* WB4 in P63/mmc: PET-OMAD, Reuss's bound at 300 K, on a structure that the potential relaxed and DFT didn't bulk modulus K 247 GPa [expt.: WB4 (hexagonal hP10, P63/mmc): bulk modulus = 262.5 GPa (single crystal, 295 K, single-crystal X-ray diffraction under pressure to 54 GPa)]
* orthorhombic chromium monoarsenide: BLYP bulk modulus K 88 GPa
* chalcopyrite zinc tin diarsenide: vdW-DF-cx bulk modulus K 59 GPa
* europium(II) oxide (EuO) in Fm3̄m: PBEsol bulk modulus K 112 GPa [expt.: bulk modulus = 92 GPa (single crystal, 78 K, adiabatic)]
* chalcopyrite ZnGeAs2 in I-42d: BEEF-vdW bulk modulus K 55 GPa
* tetragonal calcium tungsten oxide, with r2SCAN cell and atomic positions: RPA bulk modulus K 79 GPa [expt.: bulk modulus = 76.5 GPa (scheelite, single crystal, 298 K, adiabatic)]
* gamma-cuprous iodide in F4̄3m: RPBE bulk modulus K 31 GPa [expt.: bulk modulus = 35.5 GPa]
* Mg10Si3O14(OH)4 in Pnn2: vdW-DF-cx bulk modulus K 141 GPa [expt.: Mg10Si3O14(OH)4 (superhydrous phase B, Pnnm): bulk modulus = 132.2 GPa (300 K, Birch-Murnaghan fit, pressure derivative fixed at 5.8, in situ X-ray diffraction)]
* tetragonal spinel trimanganese tetroxide: BLYP bulk modulus K 105 GPa [expt.: bulk modulus = 137.4 GPa]
* CaB₃O₃(OH)₅·4H₂O in P2₁/c: RPBE (remark: it relaxed far from the starting structure) bulk modulus K 12 GPa
* PbAlO(BO₃) in Pnma: HSE06 bulk modulus K 83 GPa
* rock-salt hafnium monocarbide in Fm3̄m: HSE06 bulk modulus K 248 GPa [expt.: bulk modulus = 241 GPa (298 K)]
* B2 MgAg in Pm-3m: SCAN bulk modulus K 76 GPa [expt.: bulk modulus = 68.6 GPa (beta', single crystal, 77 K, from single-crystal elastic constants)]
* PbCrO4 in P21/c: PBE0 bulk modulus K 32 GPa [expt.: bulk modulus = 57 GPa (powder, 295 K, X-ray diffraction in a diamond cell)]
* sillenite-type Bi₁₂GeO₂₀: vdW-DF2 bulk modulus K 49 GPa [expt.: bulk modulus = 63.3 GPa]
* ferric oxychloride (FeOCl) in Pmmn: vdW-DF2 bulk modulus K 39 GPa [expt.: bulk modulus = 45 GPa (FeOCl type, 6 K, XRD equation of state)]